Computed values

formula; space group; system; theory; volume [Å³/atom]; lab value
indium monobismuthide; P6_3/mmc; -; PET-OMat-S (machine-learned potential); 32.0; InBi (P4/nmm): volume = 29.88 Å³/atom (diffraction)
Ta2PtNiSi4; Pm; -; DFT-PBEsol; 14.5; -
B3AlP2Sb2; Amm2; -; DFT-PBE; 17.1; -
GaAlAsSb; R3m; biaxial ε∥ = -0.8%, (0001) plane; DFT-PBE; 26.7; -
anatase titania; I4_1/amd; anatase polymorph as input; DFT-PBEsol; 11.3; volume = 12.01 Å³/atom (diffraction)
In6Al2P7As; P3m1; -; PET-OMAD-S (machine-learned potential); 24.4; -
LiBiTi2O6; R3; biaxial ε∥ = +2%, (0001) plane; DFT-PBEsol; 11.6; -
B2NSb; R3m; -; TPSS; 12.2; -